Computed values

With r2SCAN+rVV10, we obtain for AgBiCdSe3 [C2/m] a D_calc of 7.74 g/cm3, an energy above the convex hull of competing phases of 19 meV atom⁻¹ and an E_coh per atom of 2.97 eV per atom.
With DFT-HSE06, we obtain for Cu2RbI3 [Cmcm, #63] a calculated band gap Eg of 3.60 eV.
With PBEsol, for the best-conducting or the mean polarisation, we obtain for LiMgGa [P3m1] (wavelength: 300, thickness: 10) an energy of the lowest-lying plasmon mode for the most conducting or the mean polarization of 12.05 eV.
Calculations on LaMgSbO [P4/nmm] with DFT-r2SCAN yield a D_calc of 5.46 g/cm3, an energy above the convex hull of competing phases of 152 meV atom⁻¹ and an E_coh per atom of 4.86 eV per atom.
With DD-r2SCANH with spin-orbit coupling, we obtain for Ag2CeBaO4 [C2/m, #12] an excess of the smallest direct bandgap over the fundamental bandgap at the DD-r2SCANH level of 0.09 eV.
With DFT-r2SCAN, we obtain for RuV14As [Pm-3m, #221] a heat of formation of -0.18 eV per atom.
With r2SCAN+rVV10, we obtain for thallium bismuth sulfide [Fd-3m, #227] a heat of formation of -0.48 eV per atom.
With DFT-r2SCAN, we obtain for wurtzite aluminum phosphide a calculated min. direct gap of 2.91 eV. Experimentally, AlP (F-43m) has a smallest direct gap of 3.62 eV.
Calculations on Sn2PdLi2 [P-3m1, #164] with DFT-PBEsol yield a net spin moment of 0.00 μB/atom.
Calculations on ScSeCl [P3m1, #156] (temperature: 600, doping: 21) with DFT-r2SCAN yield a conductivity effective mass m*c at 600 K for an electron concentration of 10²¹ cm⁻³ of 1.60 m_0, a Nv*K* (n-type, n = 10²¹ cm⁻³, T = 600 K) of 5.1, an n-type PF_max (best axis, 600 K, τ = 10 fs) of 104.3 μW/(cm K²), a conductivity mass for p-type doping of 10²¹ cm⁻³ at 600 K of 2.16 m_0, a Nv*K* (p = 10²¹ cm⁻³, T = 600 K) of 1.3 and a p-type PF_max (best axis, 600 K, τ = 10 fs) of 31.3 μW/(cm K²).
Calculations on IrKSe2 [R-3m, #166] with DFT-r2SCAN yield a D_calc of 7.06 g/cm3, an energy above the convex hull of competing phases of -12 meV atom⁻¹ and an E_coh per atom of 4.03 eV per atom.
Calculations on NaGaOSe [P63/m] with G0W0 from r2SCAN yield a calculated direct–fundamental quasiparticle gap difference (G₀W₀, electron–hole interaction neglected) of 0.00 eV.
Calculations on Sn6ScY [Fm-3m, #225] with DFT-r2SCAN yield a mean atomic volume of 25.2 Å³/atom.
Calculations on hexagonal sodium phosphide with DFT-r2SCAN yield a mean atomic volume of 23.2 Å³/atom. Experimentally, it has a volume of 23.32 Å³/atom (165 K, diffraction).
With r2SCAN+rVV10, for the best-conducting or the mean polarisation, we obtain for KSbTe [Cmme, #67] an energy of the lowest-lying plasmon mode for the most conducting or the mean polarization of 5.14 eV.
Calculations on YCl3 [C2/m] with DFT-HSE06 yield a calculated band gap Eg of 5.92 eV.
With DFT-r2SCAN, we obtain for SrCdSi2O6 [C2/c] a net spin moment of 0.00 μB/atom.
With DFT-HSE06, we obtain for Ga2TeSe2 [I41md, #109] a calculated band gap Eg of 2.52 eV.
Calculations on TiLiRbO3 [Cmcm, #63] with DFT-PBEsol yield a mean atomic volume of 13.0 Å³/atom.
With DFT-r2SCAN, we obtain for beta-strontium disilicide a heat of formation of -0.41 eV per atom. When SrSi2 (I41/amd) is measured, the formation enthalpy is -120.9 kJ/mol (298 K, Knudsen effusion mass spectrometry and weight loss).
With r2SCAN+rVV10, we obtain for PtK2P2 [Cmcm, #63] a calculated min. direct gap of 0.69 eV.
Calculations on Sr3OI3Cl [P-1, #2] (temperature: 300) with r2SCAN+rVV10 yield a maximum directional lattice thermal conductivity at room temperature from the Boltzmann transport equation with r2SCAN of 0.60 W m-1 K-1, a κL (avg., isotopically pure, 300 K, r2SCAN-BTE) of 0.51 W m-1 K-1, a r2SCAN BTE 4ph share of heat-carrying phonon scattering at room temperature of 17 % and a κ-weighted median phonon MFP (r2SCAN, BTE, 300 K) of 5.2 nm.
With DFT-HSE06, we obtain for mercuric fluoride [Fm-3m, #225] a calculated min. direct gap of 2.89 eV.
With DFT-HSE06, we obtain for LaOBr [P4/nmm] a calculated min. direct gap of 5.16 eV. In the lab, it shows an optical gap of 5.35 eV (powder, diffuse reflectance edge).